Simulation summary

PBEsol+DMFT predicts that alpha-Ti (P63/mmc) (+1.5% biaxial strain in the (10-10) plane) has a maximum dynamically screened moment of a d shell in the paramagnetic state of 0.126 μB, an instantaneous d-shell moment (maximum over sites) of 1.679 μB and a m*/m_band of 1.214.

DFT-PBEsol gives AgNiAu3Sn (R3m) (remark: doubtful: the cell and its end members may not have kept one structure) a mixing enthalpy with respect to F4̄3m AgNi₄Sn and F4̄3m AgAu₄Sn of 21.27 meV per atom.

Measurements on SiC (4H, P63mc) at ambient pressure find a band gap of 3.29 eV. HSEsol gives silicon carbide (No. 24) (at p = 15 GPa) (remark: doubtful: the k-points may have missed a band edge, or a crossing of bands) a calculated electronic band gap of 0.16 eV.

DFT (r2SCAN) predicts that TiNbO₄ (No. 119) has a total magnetic moment per atom of 0.13 μB/atom.

r2SCAN+SOC predicts that YTa₂Rh₃ (No. 123) has a density of states within about 0.2 eV of the Fermi energy of 0.911 states/eV per atom.

r2SCAN+rVV10 predicts that CrMn₂Pd (No. 225) has a calculated electronic band gap of 0.00 eV.

hybrid DFT (HSE06) predicts that AuSbF₆ (No. 148) (remark: doubtful) has a mh* (harmonic average over directions) of 3.982 mₑ.

PBEsol+DMFT gives La₃MnN (No. 123) a maximum dynamically screened moment of a d shell in the paramagnetic state of 3.552 μB and an instantaneous d-shell moment (maximum over sites) of 3.686 μB.

DFT-PBEsol predicts that Ti₃Ru₄Pt (No. 47) has a formation energy of -0.50 eV atom⁻¹.

r2SCAN+rVV10 predicts that K₂GaScO₄ (No. 10) has a CBM effective mass of 0.39 mₑ.

hybrid DFT (HSE06) predicts that CsAuPbTe₂ (No. 67) (cell parameters taken from CsAuCdTe₂) has a calculated minimum direct band gap of 0.568 eV.

BEEF-vdW predicts that Ca₂ZnIn₃ (No. 8) (remark: doubtful: it includes the strain energy of another functional's geometry) has a formation energy of -0.34 eV atom⁻¹.

Experimentally, SiSe2 (Ibam) has a = 5.76, b = 6.03, c = 9.76 Å (diffraction, on the paper's own axes). r2SCAN+D3(BJ) predicts that orthorhombic silicon diselenide (No. 72) (remark: doubtful: two programs disagree under rev-vdW-DF2) has a b lattice parameter of 9.673 Å.

hybrid DFT (HSE06) gives Au₂GeO₃ (No. 9) a calculated minimum direct band gap of 1.740 eV.

PET-OMAD-S (machine-learned potential) gives Ta8Al (I4/mmm) (-1% biaxial strain in the (001) plane) (remark: without LO-TO splitting) a highest phonon wavenumber at q = 0 (without LO–TO splitting) of 318 cm-1.

r2SCAN+SOC gives Sr₂OIBr (No. 46) (ε_biax = -0.75% in the (100) plane) a volume per atom of 29.9 A^3/atom.